Calculated properties

La2Pt2Ag in Cmmm
functional: MACE-MPA-0 (machine-learned potential)
bulk elastic modulus: 68 GPa

Tl2CuCl2Br2 in I4/mmm
functional: DFT-r2SCAN
unit-cell parameter a: 4.857 angstrom
cell parameter along the c axis: 16.26 angstrom
mass density: 6.084 g/cm3
average distance from each atom to its closest neighbor: 2.720 angstrom
smallest first-neighbour distance of copper: 2.429 angstrom
longest Cu bond length in the first coordination shell: 2.576 angstrom

HfGeO4 in I-4m2
functional: SevenNet-0 (machine-learned potential)
volume: 12.7 A^3/atom
experiment: HfGeO4 (I41/a): volume = 10.34 Å³/atom (diffraction)

YZrCo2 in P4/mmm
functional: MACE-MPA-0 (machine-learned potential)
frequency of the lowest Γ-point optical mode (negative values denote imaginary frequencies): 79.45 cm⁻¹

YAB (YAl3B4O12), 4 GPa
functional: DFT-HSE06
remark: doubtful
hole effective mass mh* harmonically averaged over directions: 6.278 m0

CrSBr in Pmmn, keeping the CrSCl lattice
functional: r2SCAN+rVV10
max. atomic spin moment ms: 3.020 Bohr magnetons
experiment: unstrained CrSBr (orthorhombic FeOCl-type, Pmmn): ordered moment = 3.09 μB (for Cr, 1.8 K, neutron powder diffraction)

Fe7Pd2 in P-3m1
functional: SevenNet-l3i5 (machine-learned potential)
bulk elastic modulus: 155 GPa

Zr27O49 in P3m1, biaxially strained by +1.6% in the (11-20) plane
functional: DFT-PBEsol
remark: doubtful: this method may have relaxed the cell to another structure than the given one
calculated band gap Eg: 0.00 eV

HfTi2Pt4Sb4 in Fmm2
functional: DFT-HSE06
unit-cell parameter a: 8.816 angstrom
b-axis length: 8.814 angstrom
cell parameter along the c axis: 12.22 angstrom
mass density: 10.79 g/cm3
average distance from each atom to its closest neighbor: 2.650 angstrom

InSiO3 in P-31m
functional: SevenNet-l3i5 (machine-learned potential)
remark: without LO-TO splitting
highest optical phonon frequency at Γ: 753 cm⁻¹

SrZn2Sn2 in P21/m
functional: DFT-r2SCAN
DOS within ~0.2 eV of EF: 0.175 states/eV per atom

Ta2TiMo5 in I4/mmm
functional: DFT-PBEsol
DOS within ~0.2 eV of EF: 0.664 states/eV per atom
GH: 85.46 GPa
E_VRH: 229.3 GPa
elastic stiffness coefficient c11: 347.4 GPa
elastic stiffness coefficient c12: 212.4 GPa
elastic stiffness coefficient c13: 161.7 GPa

CaZn2O3 in Immm, 15 GPa
functional: B3LYP
calculated lowest direct band-gap energy E_dir: 4.447 eV

BaCa5ZrO8 in Immm, on the lattice of BaSr5ZrO8
functional: DFT-HSE06
calculated band gap Eg: 4.66 eV

RbKC2O2 in Cmcm, +1.5% uniaxial strain along [010]
functional: DFT-r2SCAN
volume: 17.6 A^3/atom

rhombohedral V2O3, biaxially strained by -1% in the (11-20) plane
functional: MS-B86bl
volume: 10.2 A^3/atom
experiment: unstrained V2O3 (R-3c): volume = 9.86 Å³/atom (diffraction)